First-principles data

InSc2 (P63/mmc)
functional: r2SCAN meta-GGA
elastic stiffness C11: 131 GPa
elastic stiffness C12: 64.0 GPa
elastic stiffness C13: 27.3 GPa
elastic stiffness C33: 140 GPa
elastic stiffness C44: 44.2 GPa

Zr6TiIn5 (P2/m)
functional: r2SCAN meta-GGA
minimum Zr–In interatomic distance: 3.06 Å
minimum Zr–Ti interatomic distance: 3.08 Å

Ni4Pd15Pt (P4/mmm)
functional: r2SCAN meta-GGA
magnetic moment per atom: 0.48 Bohr magnetons per atom

YNiF6 (P-1)
functional: r²SCAN+U
mean Y Bader volume: 12.6 Å^3
mean Ni Bader volume: 6.9 Å^3
mean F Bader volume: 14.8 Å^3

CuNb4S8 (P63/mmc)
functional: r2SCAN meta-GGA
R at λ = 450 nm: 39 %
R at λ = 550 nm: 33 %
R at λ = 633 nm: 29 %
R at λ = 650 nm: 28 %

Cs3Bi2Br6Cl3 (P-3m1)
functional: r²SCAN+rVV10
me*: 0.44 m0

La4NPd (C2/c)
functional: r2SCAN meta-GGA
bandwidth of hyperbolic dispersion: 0.00 eV
absorptive part ε2 of the interband dielectric function averaged from 800 to 2500 nm: 39

Cs2U3RuO12 (R-3m)
functional: r²SCAN shifted to the HSE06 gap
static refractive index n(0): 2.17
ε_inf: 4.71
real part of the complex refractive index at 589 nm: 2.34
birefringence in the long-wavelength limit: 0.111
birefringence at a wavelength of 589 nm: 0.157
E_onset (direct absorption, α = 1/μm): 2.10 eV

CsLiPaTe4 (P21/m)
functional: r²SCAN+rVV10
V/N: 33.9 Å³ per atom

BaSr(SeO4)2 (R-3)
functional: r2SCAN meta-GGA
mean Ba Bader volume: 24.1 Å^3
mean Sr Bader volume: 17.8 Å^3
mean Se Bader volume: 8.3 Å^3
mean O Bader volume: 16.4 Å^3

AsCo6Mn5 (Immm)
functional: r2SCAN meta-GGA
modulus of elasticity in shear: 115 GPa
E: 290 GPa
Poisson's coefficient ν: 0.26
crystal density: 8.41 g cm⁻³
bulk modulus of elasticity: 205 GPa
elastic anisotropy index Aᵁ: 0.38

C2FeSc2 (Pnma)
functional: r2SCAN meta-GGA
ωp: 2.09 eV
rms Fermi velocity ⟨v_F²⟩^(1/2): 2.57 ×10⁵ m/s
ρλ: 31.6 ×10⁻¹⁶ Ω m²
min. plasma freq.: 1.61 eV
ħω_p (max): 2.64 eV
product of resistivity and electron mean free path along the most favourable axis: 21.5 ×10⁻¹⁶ Ω m²

Cu2NiTa (Pmmn)
functional: r2SCAN meta-GGA
V/N: 12.7 Å³ per atom

Ag2Au3Ge (Cmmm)
functional: r2SCAN meta-GGA
density of states at the Fermi level with spin-orbit coupling: 0.31 per eV per atom

AsMnO4 (P21/c)
functional: r²SCAN+U
effective electron mass at 19° to the c direction: 0.71 m0
electron mass parallel to the b-axis: 1.0 m0
electron effective mass m* along a direction tilted 19° from the reciprocal axis a*: 7.8 m0

Zr (P63/mmc)
functional: r2SCAN meta-GGA
absorption cross section per particle volume (C_abs/V) for a small sphere immersed in water, 400 to 700 nm: 14 μm²/μm³
absorption cross section per particle volume (C_abs/V) for a small sphere immersed in water, 700 to 1350 nm: 4.9 μm²/μm³

Ba3CaO9Pa2 (P-3m1)
functional: r2SCAN meta-GGA
me*: 13.00 m0

Cl6KLiPt (P312)
functional: HSE06 hybrid DFT
calculated smallest direct band-gap energy Eg,dir: 3.48 eV
calculated band-gap energy (incl. SOC): 3.35 eV
calculated lowest direct bandgap including spin-orbit interaction: 3.37 eV

Cd(BrO3)2·2H2O (P212121)
functional: r²SCAN+rVV10
electron effective mass along the a axis: 1.4 m0
electron mass parallel to the b-axis: 2.6 m0

C14H9CuN6S (P-1)
functional: r²SCAN+rVV10
occupation n_3d per Cu atom: 9.7
centroid of the occupied Cu 3d PDOS (E_VBM = 0): -1.48 eV
occupation n_2p per C atom: 2.4
centroid of the occupied C 2p PDOS (E_VBM = 0): -6.17 eV
occupation n_2p per N atom: 3.4
centroid of the occupied N 2p PDOS (E_VBM = 0): -4.99 eV

CsCl-type CaTl
functional: r2SCAN meta-GGA
V/N: 28.7 Å³ per atom
observed: volume = 28.47 Å³/atom (diffraction)

AgAlAu (P-6m2)
functional: r2SCAN meta-GGA
density of states at the Fermi level with spin-orbit coupling: 0.29 per eV per atom

CuMgPdZn (F-43m)
functional: r2SCAN meta-GGA
ωp: 8.67 eV
rms Fermi velocity ⟨v_F²⟩^(1/2): 11.6 ×10⁵ m/s
ρλ: 7.64 ×10⁻¹⁶ Ω m²

AuPd5Sb (P4/mmm)
functional: r2SCAN meta-GGA
bandwidth of hyperbolic dispersion: 0.00 eV
absorptive part ε2 of the interband dielectric function averaged from 800 to 2500 nm: 25

Br7HfIn3 (Cm)
functional: r²SCAN+rVV10
Hf-site Vzz: -2.09 ×10²¹ V/m²
(Vxx − Vyy)/Vzz at the Hf site: 0.93
Hf quadrupolar coupling magnitude: 170 MHz
Hf NQR frequency ν_NQR (highest line): 33.0 MHz

Fe2Mn4P3 (Amm2)
functional: r2SCAN meta-GGA
μ_Fe: 2.67 μ_B

Fe2Pt8Rh (C2/m)
functional: r2SCAN meta-GGA
mean Bader charge on iron atoms: 0.98 e
mean Bader charge on rhodium atoms: 0.25 e
mean Bader charge on platinum atoms: -0.27 e

NiO8P2Ti (R3)
functional: r²SCAN+U
elastic stiffness C15: -1.2 GPa

ZrAg4Zn5 (P4/mmm)
functional: r2SCAN meta-GGA
bandwidth of hyperbolic dispersion: 0.00 eV
absorptive part ε2 of the interband dielectric function averaged from 800 to 2500 nm: 46

PdPt (Pmmn)
functional: r2SCAN meta-GGA
Pd 4d projected DOS at the Fermi level (states/eV per Pd atom): 1.22
Pt 5d projected DOS at the Fermi level (states/eV per Pt atom): 1.32

Zr2Ti2In (I4/mmm)
functional: r2SCAN meta-GGA
interband ε2 at 3 eV: 15
interband ε2 at 5 eV: 7.4

Ba4SrSn5O15 (P4/mmm)
functional: HSE06 hybrid DFT
calculated E_gap: 2.56 eV